Benchmark for C8H2O3Cl2 (C2/c)

Volume. Experiment gives 13.32 Å³/atom (297 K, diffraction). Calculations give 12.31 Å³/atom with r2SCAN+rVV10.